Calculated properties

* Ge4S2Se5Te (P3m1): HSE06+D3(BJ) (remark: doubtful: it includes the strain energy of another functional's geometry) formation energy from the elements -0.17 eV atom⁻¹
* tetragonal V2Se (#129), keeping the V2Te lattice: HSE06+D3(BJ) electronic DOS in a window of about ±0.2 eV centered on the Fermi energy 0.593 states/eV per atom
* monoclinic InYGe2O7 (#5), under biaxial strain of -2% in the (001) plane: r²SCAN+rVV10+SOC E_strain 6.236 meV per atom, avg. in-plane stress (+ = tension) -3.807 GPa
* hexagonal LuRbO2 (#194): r2SCAN (remark: without LO-TO splitting) highest-frequency Γ mode without LO–TO splitting 501 1/cm
* NbRh2Cu (Fm-3m): SevenNet-l3i5 (machine-learned potential) elastic constant C11 186.5 GPa, elastic constant C12 204.4 GPa, elastic constant C44 83.67 GPa
* perovskite AlTi3C: OFR2 formation energy from the elements -0.67 eV atom⁻¹
* orthorhombic AlRuTaTi (#47): HISS calculated electronic band gap 0.00 eV
* beta-GaSe (P63/mmc): LDA (remark: without LO-TO splitting) highest-frequency Γ mode without LO–TO splitting 316 1/cm; vs measured: highest zone-centre phonon = 306.4 cm⁻¹ (hexagonal layered (beta), single crystal, Raman scattering)
* tetragonal CuAgBa2 (#123): PBEsol elastic constant C33 45.79 GPa, elastic constant C44 14.02 GPa, intraband plasma frequency ω_p (isotropic average) 4.757 eV, basal-plane Drude plasma energy ħω_p 4.924 eV, intraband plasma frequency ω_p (E ∥ c) 4.402 eV, ρ_0λ averaged over transport directions 11.64 10⁻¹⁶ Ω m²
* tetragonal HgMgSe2 (#115), under biaxial strain of +3.6% in the (001) plane: WC (remark: without LO-TO splitting) highest-frequency Γ mode without LO–TO splitting 274 1/cm
* trigonal Zn3Cd3S2Te4 (#156), +2.25% [1-100]/[0001] shear strain: GW (G0W0 from r²SCAN) calculated E_g (direct) 1.011 eV
* orthorhombic AgK3O2 (#72): r2SCAN (remark: without LO-TO splitting) highest-frequency Γ mode without LO–TO splitting 435 1/cm
* monoclinic PbO2 (lead(IV) oxide) (#12), uniaxial strain ε = +2% along [010]: HSE06 (remark: doubtful) calculated electronic band gap 0.75 eV; vs measured: unstrained PbO2 (β, P42/mnm): optical gap = 1.7 eV
* monoclinic SnNb5 (#10): PBEsol (remark: doubtful: it relaxed to a cell whose proportions differ from the given one's by over 8%) electronic DOS in a window of about ±0.4 eV centered on the Fermi energy 0.843 states/eV per atom
* monoclinic Sn2TeSe4S2 (#5): LDA calculated electronic band gap 0.40 eV
* tetragonal SnAuPd (#107), keeping the AgAuSn lattice: r2SCAN calculated electronic band gap 0.00 eV